When Rh3Co (P63/mmc) is calculated with PET-OMat-S (machine-learned potential), the lowest optical phonon at the zone centre (negative if imaginary) is 86.13 cm⁻¹.

When Ti5Mo4Ni (#123) is calculated with EAM (force field), the elastic constant C44 is 94.09 GPa, the Poisson's ratio (Hill average) is 0.298, the longitudinal speed of sound in a polycrystal is 6.082 km/s, the transverse speed of sound in a polycrystal is 3.261 km/s and the elastic Debye temperature is 429.9 K.

We ran DD-PBE0 on tungsten bronze K2LaNb5O15 (biaxially strained by -1.2% in the (001) plane) and found that its calculated band gap is 3.49 eV.

When Sr4ZnCdSi4O2S12 (#81) (+3% [100] uniaxial strain, lateral dimensions fixed) is calculated with hybrid DFT (HSE06), the mean electron effective mass is 0.35 m_e.

We ran DFT-PBEsol on Ni2B3 (#194) (remark: without LO-TO splitting) and found that its highest zone-center phonon frequency is 647 cm-1.

We ran PET-OMat-S+D3(BJ) (machine-learned potential) on Sc2GaAl2N5 (#119) (remark: without LO-TO splitting) and found that its highest zone-center phonon frequency is 766 cm-1.

When FeCo2Zn (#225) is calculated with SevenNet-0 (machine-learned potential), the shear modulus (Hill average) is 51.20 GPa, the Young's modulus (Hill average) is 138.9 GPa, the elastic constant C11 is 193.0 GPa, the elastic constant C12 is 146.3 GPa, the elastic constant C44 is 85.97 GPa and the Poisson's ratio (Hill average) is 0.357.

When potassium niobium oxide (KNbO3) (#221) (+3% [001] uniaxial strain, lateral dimensions fixed) is calculated with vdW-DF-C09, the energy relative to the unstrained cell is 13.56 meV/atom and the uniaxial stress, positive in tension is 10.91 GPa.

We ran DFT (LDA) on Mg2Ni3Si (#166) (uniaxially strained by -3% along [0001]) and found that its density of states within about 0.2 eV of the Fermi level is 0.347 states/eV per atom.

We ran DFT (LDA) on C2H12N12O4 (#15) (at 1 gigapascals) and found that its calculated band gap is 1.78 eV.

When TaMoRuCo4Rh (Amm2) (+3% uniaxial strain along [100]) is calculated with DFT (r2SCAN), the lattice constant a is 4.303 Å, the lattice constant b is 5.214 Å, the lattice constant c is 8.979 Å, the density is 11.81 g/cm³, the mean distance to the nearest neighbour is 2.519 Å and the shortest distance from Mo to its first shell of neighbours is 2.533 Å.

We ran HSE06+BSE on α-tetrafluoromethane (#15) (at 2 gigapascals) and found that its binding energy of the lowest direct exciton is 3.377 eV, its energy of the lowest bright exciton is 9.934 eV and its refractive index at 589 nm with excitons is 1.380.

When Hf3TiSe8 (#166) (keeping the Hf3TiS8 lattice) is calculated with r2SCAN+D3(BJ), the mean distance to the nearest neighbour is 2.574 Å and the mean distance from the Se site to its 3 nearest neighbours is 2.596 Å.

We ran r2SCAN+rVV10 on C6H18Si2Te (#15) and found that its calculated smallest direct gap is 4.460 eV.

When VCu3 (#194) is calculated with DFT (r2SCAN) (remark: not the ground state), the formation energy is 0.16 eV/atom.

We ran DFT (r2SCAN) on rock-salt calcia (biaxially strained by -3.6% in the (110) plane, cell otherwise fixed) and found that its hole mass (harmonic mean over directions) is 0.869 m_e, its energy relative to the unstrained cell is 35.09 meV/atom and its mean in-plane stress, positive in tension is -12.30 GPa.

We ran DFT (r2SCAN) on V3Ag (#221) and found that its density is 7.564 g/cm³, its mean distance to the nearest neighbour is 2.725 Å, its lattice constant a is 3.854 Å and its mean distance from the Ag site to its 12 nearest neighbours is 2.725 Å.

When Ta3TiC2Si2 (#156) is calculated with DFT (r2SCAN), the density of states within about 0.2 eV of the Fermi level is 0.378 states/eV per atom, the shear modulus (Hill average) is 98.51 GPa, the Young's modulus (Hill average) is 256.5 GPa, the elastic constant C11 is 278.4 GPa, the elastic constant C12 is 165.1 GPa and the elastic constant C13 is 179.3 GPa.

When ZrTa2Se4Te2 (#156) is calculated with SevenNet-l3i5 (machine-learned potential) (remark: doubtful: it includes the strain energy of another functional's geometry), the formation energy is -0.78 eV/atom.

When C4H8N3O4As (P1) (at 2 GPa) is calculated with DSH, the calculated band gap is 6.23 eV.

When NbIr (P4/mmm) (-0.8% biaxial strain in the (100) plane) is calculated with DFT-PBEsol, the volume is 15.4 Å³/atom. In experiments on unstrained NbIr (P4/mmm), the volume is 15.65 Å³/atom (diffraction).

We ran r2SCAN+D3(BJ) on Ga4Se3S (#6) and found that its volume is 23.8 Å³/atom.

When PdCoNi6 (#25) is calculated with TPSS, the density of states within about 0.2 eV of the Fermi level is 1.552 states/eV per atom, the spin polarisation near the Fermi level is -78.57 % and the largest spin moment on one atom is 1.847 μB.

We ran PBEsol+DMFT on Cr3In (#223) and found that its calculated band gap is 0.00 eV.

When ZrVW (#74) is calculated with rev-vdW-DF2, the density of states within about 0.2 eV of the Fermi level is 1.161 states/eV per atom.

When Ca4ZnSn2 (#166) is calculated with PET-OMat-S (machine-learned potential), the lowest optical phonon at the zone centre (negative if imaginary) is 66.24 cm⁻¹.

When TlIrCrO6 (#149) is calculated with DFT-PBEsol (remark: doubtful), the formation energy is -1.13 eV/atom.

We ran DFT (r2SCAN) on CoNiCu (#156) and found that its volume is 11.0 Å³/atom.

When tantalum monophosphide (TaP) (#109) (uniaxially strained by -0.8% along [110]) is calculated with hybrid DFT (HSE06), the energy relative to the unstrained cell is 1.439 meV/atom and the uniaxial stress, positive in tension is -3.698 GPa.

We ran DFT (r2SCAN) on Ta4Nb5 (#139) and found that its bulk modulus is 187 GPa.

We ran DFT-PBEsol on AuPd3 (Cmmm) (at 1.5 GPa) and found that its volume is 15.0 Å³/atom.

When Li3TeS3F (#160) is calculated with hybrid DFT (HSE06), the calculated band gap is 3.44 eV.